Calculated properties

Crystal & Space group & Case & lab value & Functional & Remark & Result \\
\hline
HFeSe2 & No. 63 & - & - & AM05 & - & density of states within about 0.2 eV of the Fermi level 0.728 states/eV per atom; spin polarisation near the Fermi level -22.90 %; largest spin moment on one atom 0.583 μB \\
In4NPAs2 & R3m & -1.5% uniaxial strain along [0001] & - & PBE & - & density of states within about 0.2 eV of the Fermi level 0.095 states/eV per atom; energy relative to the unstrained cell 1.767 meV/atom; uniaxial stress, positive in tension -1.461 GPa \\
AuZn & No. 166 & - & - & PBEsol & - & density of states within about 0.2 eV of the Fermi level 0.304 states/eV per atom; energy relative to the P63/mmc structure -21.95 meV/atom \\
GaAlCO & No. 156 & under 10 GPa & - & MS2 & doubtful: the average over energy may be far from the value at the Fermi level itself, and can even change the other way & density of states within about 0.2 eV of the Fermi level 0.088 states/eV per atom \\
Ti2Nb2VN5 & No. 160 & - & - & PBEsol & - & density of states within about 0.2 eV of the Fermi level 0.463 states/eV per atom \\
ZrSi4Ge5 & No. 119 & - & - & r2SCAN+rVV10 & - & density of states within about 0.2 eV of the Fermi level 0.211 states/eV per atom \\
FeCo3PtNi3 & No. 99 & - & - & r²SCAN & - & density of states within about 0.2 eV of the Fermi level 0.810 states/eV per atom; spin polarisation near the Fermi level -67.67 %; largest spin moment on one atom 3.226 μB \\
Ru3Pd2Ge2Si3 & No. 65 & under 4.5 GPa & - & PBEsol & - & density of states within about 0.2 eV of the Fermi level 0.302 states/eV per atom \\
L12 LaTl3 & - & - & - & WC & - & density of states within about 0.2 eV of the Fermi level 0.534 states/eV per atom; mean Fermi velocity 6.349 10⁵ m/s \\
TaS2 & - & 2D sheet, constrained to the HfS2 lattice & - & PBEsol & - & density of states within about 0.2 eV of the Fermi level 0.746 states/eV per atom \\
GaVCGe & No. 156 & - & - & PBE & - & density of states within about 0.2 eV of the Fermi level 0.562 states/eV per atom; spin polarisation near the Fermi level 5.29 %; largest spin moment on one atom 1.163 μB \\
CdAl4 & No. 166 & +2% strain along [11-20], no Poisson relaxation & - & PBEsol & - & density of states within about 0.2 eV of the Fermi level 0.431 states/eV per atom; energy relative to the unstrained cell 1.964 meV/atom; uniaxial stress, positive in tension 1.763 GPa \\
face-centered cubic Au & - & - & shear modulus = 27 GPa, Young's modulus = 81 GPa (hard), C44 = 42 GPa (fcc, 298 K), transverse speed of sound = 1.194 km/s & PBEsol & - & density of states within about 0.2 eV of the Fermi level 0.285 states/eV per atom; mean Fermi velocity 13.35 10⁵ m/s; shear modulus (Hill average) 25.56 GPa; Young's modulus (Hill average) 73.11 GPa; elastic constant C44 38.07 GPa; transverse speed of sound in a polycrystal 1.161 km/s \\
LiScZn4Ge4 & P4mm & on the lattice of LiLaZn4Ge4 & - & PBE & - & density of states within about 0.2 eV of the Fermi level 0.278 states/eV per atom \\
Pt3TeSe5 & No. 156 & +0.8% (0001) biaxial strain & - & TPSS & doubtful & density of states within about 0.2 eV of the Fermi level 0.338 states/eV per atom \\
HfZrCN & No. 11 & [100]–[010] shear strain: +1.12% & - & PBE & - & density of states within about 0.2 eV of the Fermi level 0.252 states/eV per atom \\